crystal, space group, case, theory, remark, result, experiment
HgCdSSe, P3m1, -, DFT-LDA, -, volume 25.6 Å³/atom, -
WCoBa2O6, Fm-3m, -, LAK, -, density of states within about 0.2 eV of the Fermi level 0.486 states/eV per atom; spin polarisation near the Fermi level -100 %; largest spin moment on one atom 2.733 μB, "ordered moment = 2 μB (cubic double perovskite, rock-salt ordered, powder, for Co, 2 K, neutron diffraction)"
ScBi2FeO6, R3, +0.75% uniaxial strain along [0001], DFT (PBEsol), not the ground state, volume 13.0 Å³/atom, -
h-BN, P63/mmc, -2.4% uniaxial strain along [1-100], SCAN, -, mean electron effective mass 0.54 m_e, -